{"compound": "orthorhombic lutetium iron germanide (LuFe4Ge2)", "space_group": "Pnnm", "method": "PBE", "lattice constant a [Å]": 6.587, "lattice constant b [Å]": 7.550, "lattice constant c [Å]": 4.072, "measured": "a = 7.105 Å (polycrystal, 1.5 K, neutron powder diffraction, on the paper's own axes)"}
{"compound": "orthorhombic AlInPAs", "space_group": "Pmm2", "system": "ε_[100] = -1%, uniaxial", "method": "PBEsol", "longest distance from As to its first shell of neighbours [Å]": 2.596, "mean transverse strain [%]": 0.276}
{"compound": "tetragonal ordered Zr0.5Ti0.5O2", "space_group": "I-4m2", "system": "(001) plane strained biaxially by +1.6%", "method": "PBE", "strain normal to the (001) plane [%]": -1.993}
{"compound": "monoclinic tantalum vanadium oxide (Ta3VO10)", "space_group": "Pm", "method": "PBEsol", "longest distance from V to its first shell of neighbours [Å]": 2.042}
{"compound": "Pb2CdTe3", "space_group": "P-3m1", "method": "WC", "remark": "doubtful: the gap is so narrow that the bands may be crossed or inverted", "calculated band gap [eV]": 0.14}
{"compound": "Mg5ZnO6", "space_group": "P-3m1", "method": "HSE03", "calculated smallest direct gap [eV]": 5.049}
{"compound": "orthorhombic magnesium zirconium oxide (Mg2ZrO4)", "space_group": "Imma", "system": "ε_[010] = +2%, uniaxial", "method": "rigid-ion Morse (force field)", "volume [Å³/atom]": 12.1}
{"compound": "orthorhombic vanadium telluride (VTe)", "space_group": "Cmcm", "system": "in the VSe lattice", "method": "PBEsol", "calculated band gap [eV]": 0.00}
{"compound": "α-CdSO4", "space_group": "Pmn21", "system": "(100) plane strained biaxially by +1%", "method": "HSE06@PBE", "calculated smallest direct gap [eV]": 5.053}
{"compound": "brannerite-type V2ZnO6", "system": "ε_[010] = -1.2%, uniaxial", "method": "r2SCAN", "lattice constant a [Å]": 9.307, "lattice constant b [Å]": 3.455, "lattice constant c [Å]": 6.631, "density [g/cm³]": 4.420, "mean distance to the nearest neighbour [Å]": 1.745, "shortest distance from V to its first shell of neighbours [Å]": 1.674, "measured": "V2ZnO6 (monoclinic ambient phase, C2/m): a = 9.265, b = 3.524, c = 6.589 Å (300 K, powder XRD, on the paper's own axes); unstrained V2ZnO6 (C2): density 4350 kg/m³"}
{"compound": "hexagonal LiNa2AsO4", "space_group": "P-6m2", "method": "PBE", "volume [Å³/atom]": 12.1}
{"compound": "monoclinic HfO2", "method": "PBEsol", "shortest distance from Hf to its first shell of neighbours [Å]": 2.041, "longest distance from Hf to its first shell of neighbours [Å]": 2.229}
{"compound": "orthorhombic ZnMgCa2N2I2", "space_group": "Cmm2", "system": "in the Ca2MgCdN2I2 lattice", "method": "HSE06@PBE", "calculated band gap [eV]": 1.49}
{"compound": "orthorhombic Co-Ag-Cu compound CoAgCu3", "space_group": "Imm2", "system": "ε_[010] = -1%, uniaxial", "method": "PBE", "density of states within about 0.2 eV of the Fermi level [states/eV per atom]": 0.905, "spin polarisation near the Fermi level [%]": -65.14, "largest spin moment on one atom [μB]": 1.617, "energy relative to the unstrained cell [meV/atom]": 0.121, "uniaxial stress, positive in tension [GPa]": -0.337}
{"compound": "tetragonal BiBaS2F", "space_group": "P4/nmm", "method": "PBE+D3", "formation energy [eV/atom]": -1.84}
{"compound": "trigonal aluminum gallium nitride (AlGa5N6)", "space_group": "P31m", "method": "SevenNet-l3i5 (machine-learned potential)", "volume [Å³/atom]": 11.5}
{"compound": "SrLaNiO4", "space_group": "Cmcm", "method": "PBE", "formation energy [eV/atom]": -2.32}
{"compound": "cubic spinel In2CdO4", "system": "(001) plane strained biaxially by +1.6%", "method": "PBE", "energy relative to the unstrained cell [meV/atom]": 2.854, "mean in-plane stress, positive in tension [GPa]": 2.071}
{"compound": "NaSb", "space_group": "P63/mmc", "system": "started as wurtzite", "method": "PBEsol+D3(BJ)", "calculated band gap [eV]": 0.00, "measured": "NaSb (P21/c): band gap 0.82 eV"}
{"compound": "AgGaSeS", "space_group": "I212121", "method": "PBE", "formation energy [eV/atom]": -0.48}
{"compound": "CuAu-type BiNa", "method": "optB88-vdW", "volume [Å³/atom]": 29.0}
{"compound": "tetragonal samarium nickel cobalt oxide (Sm4NiCo2O10)", "space_group": "I4/mmm", "method": "PBE+U", "formation energy [eV/atom]": -2.68}
{"compound": "rhombohedral ordered AlAs0.8Sb0.2", "space_group": "R3m", "method": "GFN1-xTB (tight binding)", "volume [Å³/atom]": 22.4}
{"compound": "B2 NiAl", "space_group": "Pm-3m", "system": "+2% uniaxial strain along [110]", "method": "r²SCAN+rVV10", "density of states within about 0.2 eV of the Fermi level [states/eV per atom]": 0.419, "mean Fermi velocity [10⁵ m/s]": 7.027}
{"compound": "rhombohedral ordered ZnS0.6Se0.4", "space_group": "R3m", "method": "PBEsol", "calculated band gap [eV]": 1.38}
{"compound": "rhombohedral ordered PdAl0.75Ga0.25", "space_group": "R3", "method": "r2SCAN", "formation energy [eV/atom]": -0.87}
{"compound": "MoSeTe", "system": "sheet, +2% biaxial strain in its plane", "method": "PBEsol", "mean distance to the nearest neighbour [Å]": 2.600, "height between the outermost atoms [Å]": 3.423, "shortest distance from Te to its first shell of neighbours [Å]": 2.707, "longest distance from Te to its first shell of neighbours [Å]": 2.707}
{"compound": "hexagonal MoSiC2", "space_group": "P63mc", "method": "PBEsol", "lowest optical phonon at the zone centre (negative if imaginary) [cm⁻¹]": 76.08}
{"compound": "In2BP2As", "space_group": "I-4m2", "method": "PBE", "remark": "doubtful: so small a gap may close between the k-points", "calculated band gap [eV]": 0.02}
{"compound": "trigonal Zn6S3SeTe2", "space_group": "P3m1", "system": "(0001) plane strained biaxially by -1.6%", "method": "MACE-MPA-0+D3(BJ) (machine-learned potential)", "energy relative to the unstrained cell [meV/atom]": 4.181, "mean in-plane stress, positive in tension [GPa]": -1.877}
{"compound": "Pt2Pd2GeSi3", "space_group": "Pm", "method": "LDA", "density of states within about 0.2 eV of the Fermi level [states/eV per atom]": 0.269}
{"compound": "cubic PbHfO3", "space_group": "Pm-3m", "method": "r2SCAN", "remark": "doubtful: it includes the strain energy of another functional's geometry", "formation energy [eV/atom]": -2.71}